At the GGA-PBE level, MoO$_6$W in Cmm2 (under an applied pressure of 9 GPa) (remark: doubtful) shows a mean electron mass of 0.37 electron masses.

According to GGA-PBE, HfSiC2 in P3m1 has a mean electron mass of 0.62 electron masses.

According to GGA-PBEsol, cuprite-type silver oxide ((001) in-plane biaxial strain of -1%) has a volume of 17.3 Å³ per atom. As measured, unstrained Ag2O (Pn-3m) has a volume of 17.98 Å³/atom (diffraction).

According to GGA-PBE, C$_5$Si in P3m1 has a mean electron mass of 0.43 electron masses.

According to rSCAN, Bi2RuAlO6 in R3 (on the lattice of Bi2RuScO6) has a net moment of 0.10 μB per atom.

At the PBE+D3(BJ) level, BiScSTe2 in R3m shows an energy of formation of -0.88 eV per atom.

According to r²SCAN, Ge$_2$MgSb$_4$Sn in Cm (uniaxial [010] strain of +3%) has a computed band gap of 0.00 eV.

According to r²SCAN, Co$_3$Mn$_2$Ni$_3$ in P$\bar{4}$m2 has a net moment of 1.75 μB per atom.